[DFT (PBEsol)] MgIn2SeS3 (No. 1), +2.4% [100] uniaxial strain: calculated energy gap = 1.6 eV
[DFT (r2SCAN)] NaScCdCl6 (No. 143): conduction-band effective mass = 2.12 m0
[DFT (r2SCAN)] Ba2ZrTiO6 (Fm-3m) (remark: without LO-TO splitting): highest-frequency Γ mode without LO–TO splitting = 780 cm⁻¹
[PET-OMAD-S+D3(BJ) (machine-learned potential)] B1 AlN, -2% biaxial strain parallel to (110): mean atomic volume = 8 Å³/atom; vs lab value: unstrained AlN (P63mc): volume = 10.43 Å³/atom (diffraction)
[DFT (r2SCAN)] YTaSbO (P4/nmm): enthalpy of formation = -1.8 eV/atom
[DFT (r2SCAN)] GaAl4N5 (Imm2), +1% uniaxial strain along [100], other dimensions held: E(ε) − E(0) = 1.274 meV per atom, longitudinal stress in uniaxial tension (+) or compression (−) = 4.152 GPa
[hybrid DFT (HSE06)] ordered Si0.5Ge0.375Sn0.125 (No. 6) (remark: without LO-TO splitting): highest-frequency Γ mode without LO–TO splitting = 486 cm⁻¹
[DFT (PBEsol)] Ag2SnPbBr6 (No. 8) (remark: doubtful): conduction-band effective mass = 0.57 m0
[hybrid DFT (HSE06)] KAlO2 (No. 194) (remark: doubtful: it includes the strain energy of another functional's geometry): enthalpy of formation = -2.4 eV/atom; vs lab value: KAlO2 (Pbca): formation enthalpy = -1141 kJ/mol, or -2.956 eV/atom (298 K)
[DFT (PBEsol)] B1 BaO, under uniaxial strain of +2.4% in the [001] direction, other dimensions fixed: E(ε) − E(0) = 4.541 meV per atom, longitudinal stress in uniaxial tension (+) or compression (−) = 2.782 GPa
[DFT-LDA] AgCuZnSiTe2Se2 (P1): conduction-band effective mass = 0.08 m0
[CHGNet 0.3.0 (machine-learned potential)] VCuN (No. 129), at 12 GPa (remark: without LO-TO splitting): highest-frequency Γ mode without LO–TO splitting = 564 cm⁻¹
[DFT (r2SCAN)] SnTe (No. 131): calculated energy gap = 0.0 eV; vs lab value: SnTe (Fm-3m): band gap = 0.3 eV (0 K)
[PET-MAD-S 1.6 (machine-learned potential)] Lu2In3Ga3N8 (No. 156): mean atomic volume = 14 Å³/atom
[PBEsol+DMFT] BaSrFe4P2As2 (No. 38): largest screened d-shell local moment in the paramagnetic phase = 0.297 Bohr magnetons, largest instantaneous d-shell moment m_inst = 1.757 Bohr magnetons, quasiparticle mass enhancement factor m*/m_b = 1.443
[SevenNet-l3i5 (machine-learned potential)] Rb2SeF4Br2 (No. 139): bulk modulus B = 14 GPa
[hybrid DFT (HSE06)] NaO3 (P21) (remark: doubtful: it relaxed to a cell whose proportions differ from the given one's by over 8%): mean atomic volume = 14 Å³/atom; vs lab value: NaO3 (Imm2): volume = 13.33 Å³/atom (diffraction)
[hybrid DFT (HSE06)] Sc2HgIn (No. 225): calculated energy gap = 0.0 eV
[DFT (r2SCAN)] V3Ni2 (I4/mmm), -1% uniaxial strain along [001]: density of electronic states g(E) within roughly 0.2 eV on either side of the Fermi level = 0.890 states/eV per atom, E(ε) − E(0) = 1.182 meV per atom, longitudinal stress in uniaxial tension (+) or compression (−) = -3.110 GPa
[DFT (r2SCAN)] KBiW2O8 (No. 82), constrained to the AgBiW2O8 lattice: average nearest-neighbor distance = 1.903 Å, average of the 8 shortest interatomic distances from the K site = 2.567 Å
[HSE03] CaCuGeSi2 (No. 107), constrained to the CaPtGeSi2 lattice: calculated energy gap = 0.0 eV
[DFT (PBEsol)] Ti2NbRhAl4 (No. 47): bulk modulus B = 146 GPa
[DFT (PBEsol)] CdHgZn2Te4 (P3m1): bulk modulus B = 45 GPa
[DFT (r2SCAN)] Ba4GeP (No. 123), +1.8% shear, axes [110] and [001]: average nearest-neighbor distance = 3.369 Å, shortest center-to-vertex distance in the P coordination polyhedron = 3.359 Å, longest P–X distance (X = first-shell neighbor) = 3.384 Å
[CHGNet 0.3.0 (machine-learned potential)] Ni4Au (No. 166), at 8 GPa: mean atomic volume = 12 Å³/atom
[SG4] La2Cu2GeSn (No. 187): mean atomic volume = 23 Å³/atom
[LC-ωPBE] AlSb (No. 136): mean atomic volume = 29 Å³/atom; vs lab value: AlSb (F-43m): volume = 28.86 Å³/atom (diffraction)
[r2SCAN+D3(BJ)] HfZrSnSe6 (P312), -1% biaxial strain in the (0001) plane: ε_⊥ (normal to the (0001) plane) = 0.555 %
[DFT (r2SCAN)] MgAg2SiSe4 (No. 121), -1.5% [001] uniaxial strain: mean atomic volume = 25 Å³/atom
[DFT (r2SCAN)] MgZn2O3 (No. 36) (remark: without LO-TO splitting): highest-frequency Γ mode without LO–TO splitting = 607 cm⁻¹
[DFT (PBEsol)] Ba2InO3F (No. 129): calculated energy gap = 2.3 eV; vs lab value: band gap = 4.28 eV (powder, diffuse reflectance)
[DFT (PBEsol)] ordered Zr0.75Ti0.25Si (No. 8) (remark: doubtful: it relaxed to a cell whose proportions differ from the given one's by over 8%): bulk modulus B = 151 GPa